PBE+D3(BJ) gives In3Sb3Se4Te5 (space group P1) (on the lattice of Bi3Sb3Se4Te5) a mean distance to the nearest neighbour of 2.876 Å and a mean distance from the In site to its 6 nearest neighbours of 2.958 Å.

BKS (force field) predicts that SiO₂ (space group No. 33) (-0.8% uniaxial strain along [001]) (remark: doubtful: it relaxed to a cell whose proportions differ from the given one's by over 8%) has an energy relative to the unstrained cell of 0.412 meV/atom and a uniaxial stress, positive in tension of -0.818 GPa.

DFT-PBEsol predicts that Pd₅Ca (space group No. 191) (on the lattice of CaCu5) has a mean distance to the nearest neighbour of 2.538 Å and a mean distance from the Pd site to its first shell of neighbours of 2.482 Å.

LDA+SOC gives MoSi2-type CuHf₂ (space group No. 139) a density of states within about 0.2 eV of the Fermi level of 0.527 states/eV per atom and a mean Fermi velocity of 3.830 10⁵ m/s.

r2SCAN+SOC predicts that Ni₁₁Ge₂Te₄ (space group No. 99) (at 8 GPa) has a density of states within about 0.4 eV of the Fermi level of 0.637 states/eV per atom.

In the lab, Si0.5Ge0.5 (diamond-type random alloy, Fd-3m) shows a highest zone-centre phonon of 490 cm⁻¹ (film, 300 K, Raman scattering). GFN1-xTB (tight binding) predicts that SiGe (space group P-3m1) (remark: without LO-TO splitting) has a top optical phonon of 385 cm⁻¹.

MACE-MPA-0 (machine-learned potential) gives Al₂GaIn₃N₆ (space group No. 8) (+1% biaxial strain in the (100) plane) a volume of 13.5 Å³ per atom.

DFT-PBEsol predicts that Zn₃Ni₃Ge₂ (space group No. 6) (+1.5% biaxial strain in the (001) plane, other dimensions held) has a mean distance to the nearest neighbour of 2.522 Å, a shortest distance from Ni to its first shell of neighbours of 2.516 Å and a longest distance from Ni to its first shell of neighbours of 2.793 Å.

DFT-PBEsol gives ordered Ge₀.₁₈₇₅Si₀.₈₁₂₅ (space group No. 6) (+1.5% biaxial strain in the (001) plane) (remark: doubtful) a mean electron mass of 0.27 electron masses.

DFT-PBEsol gives InAl₂Sc₃N₆ (space group No. 12) (on the lattice of Sc3Al2GaN6) a lowest optical phonon at the zone centre (negative if imaginary) of 27.77 cm⁻¹.

DFT-PBE predicts that HfZrGeSiO8 (space group I-4) (+2.25% uniaxial strain along [100], other dimensions held) has a mean distance to the nearest neighbour of 1.811 Å, a shortest distance from Zr to its first shell of neighbours of 2.199 Å and a longest distance from Zr to its first shell of neighbours of 2.272 Å.

DFT (LDA) predicts that NiMnCl₂I₂ (space group No. 8) (+0.8% uniaxial strain along [001]) has a volume of 23.0 Å³ per atom.